Simulation summary

crystal; symmetry; case; observed; functional; V/N [Å³ per atom]
Ta2NbV3C3; P3m1; -; -; r²SCAN+D3(BJ)-ATM; 12.3
tetragonal ordered In0.4Ga0.6Sb; #119; -; -; BEEF-vdW; 33.3
cubic TaFeIrAl intermetallic; #216; -; -; revTPSS; 14.0
Pd5Sn7; I4mm; -1.5% uniaxial strain along [100]; -; HSE06; 20.8
trigonal BeCaSSe; #156; -; -; WC; 22.6
NbNiAg; P63/mmc; -; -; HSE06; 14.8
orthorhombic copper zinc silicon sulfide; #31; -; volume = 18.26 Å³/atom (296 K, diffraction); PET-OMat-S+D3(BJ) (machine-learned potential); 17.6
gray tin (tin); -; +1.5% equibiaxial strain in (001); unstrained Sn (Fd-3m): volume = 34.19 Å³/atom (diffraction); r²SCAN+D3(BJ); 35.4